Computed values

crystal; space group; case; expt.; theory; remark; mean electron effective mass [m_e]
orthorhombic Si2GeO6; C222; +2% biaxial strain in the (001) plane, other dimensions held; -; r2SCAN meta-GGA; -; 0.53
tetragonal InGaPAs; P-4m2; +1.5% biaxial strain in the (001) plane; -; GGA-PBEsol; -; 0.03
monoclinic TiGeN2O; Cc; +0.75% shear strain between [001] and [100]; -; GGA-PBE; doubtful; 2.05
rhombohedral zinc tin trioxide; R32; -; -; GGA-PBEsol; -; 0.18
monoclinic Cu2InAlO4 (copper indium aluminum oxide); C2/m; -; -; AM05; -; 0.52
trigonal Ge3SnI8; P3m1; -; -; rev-vdW-DF2; -; 0.30
hexagonal zinc monoselenide; -; +1.5% biaxial strain in the (0001) plane; unstrained ZnSe (F-43m): electron mass 0.13 m_e; GGA-PBEsol; -; 0.09
monoclinic MgZn5O6 (magnesium zinc oxide); Cm; +1.6% biaxial strain in the (001) plane; -; vdW-DF-cx; -; 0.19
tetragonal tungsten triselenide; P4/ncc; -0.5% biaxial strain in the (001) plane; -; r2SCAN+rVV10; -; 0.34
orthorhombic YScGaN3 (yttrium scandium gallium nitride); Imm2; -; -; BLYP; -; 0.42
rhombohedral GaAlSb2 (gallium aluminum antimonide); R3m; -4.5% uniaxial strain along [11-20], other dimensions held; -; GGA-PBEsol; doubtful: the gap is so narrow that the bands may be inverted; 0.16
rhombohedral Ga5Cl9 (gallium chloride); R-3c; at 6 GPa; -; GGA-PBEsol; -; 0.46
rhombohedral La4Y2O9 (lanthanum yttrium oxide); R3; -1% biaxial strain in the (0001) plane; -; GGA-PBEsol; -; 1.15
monoclinic Cu2PbO2 (copper lead oxide); C2/c; -; -; DFT-LDA; -; 0.38
monoclinic CdZn5O6 (cadmium zinc oxide); Cm; -2% uniaxial strain along [100]; -; GGA-PBE; -; 0.10
orthorhombic TaNbSe5 (tantalum niobium selenide); Pmm2; -; -; rSCAN; -; 0.93
tetragonal Ca2H2ClBr; P4mm; -; -; optB88-vdW; doubtful; 0.76
trigonal HgZnSe2 (mercury zinc selenide); P3m1; -; -; TASK; -; 0.10
monoclinic GeSiO4; P2_1; at 12 GPa; -; r2SCAN meta-GGA; -; 0.46
rhombohedral NaNbS3 (sodium niobium sulfide); R3c; -; -; GGA-PBEsol; -; 0.39
InGaSnO5; P2/m; -; -; GGA-PBE; -; 0.21
trigonal YAlN2 (yttrium aluminum nitride); P3m1; -; -; RPBE; -; 0.32
monoclinic Ba2LaNbO6 (barium lanthanum niobium oxide); C2/m; -3.6% biaxial strain in the (001) plane, other dimensions held; -; GGA-PBEsol; -; 0.75
tetragonal perovskite potassium metaniobate; -; -; -; DFT-LDA; doubtful; 0.40
orthorhombic HfTi2ZrO8 (hafnium titanium zirconium oxide); Pmm2; -; -; GGA-PBEsol; -; 0.72
monoclinic Sr2SeSO2; Cc; -; -; GLLB-SC; -; 0.73
trigonal GeSi3; P3m1; at 0.5 GPa; -; GFN1-xTB (tight binding); -; 0.30
orthorhombic zirconium(IV) silicate; Cmmm; -; -; GGA-PBE; -; 0.57
Hf2Zr3S7Se3; P3m1; +3% biaxial strain in the (0001) plane, other dimensions held; -; rev-vdW-DF2; -; 0.93
Sc2FeBiO6; R3; -; -; GGA-PBEsol; doubtful; 3.76
orthorhombic lanthanum dititanate; Cmc2_1; +3.6% shear strain between [010] and [100]; -; GGA-PBE; -; 1.54
trigonal CdZnS2 (cadmium zinc sulfide); P3m1; +3% uniaxial strain along [11-20], other dimensions held; -; GGA-PBEsol; -; 0.13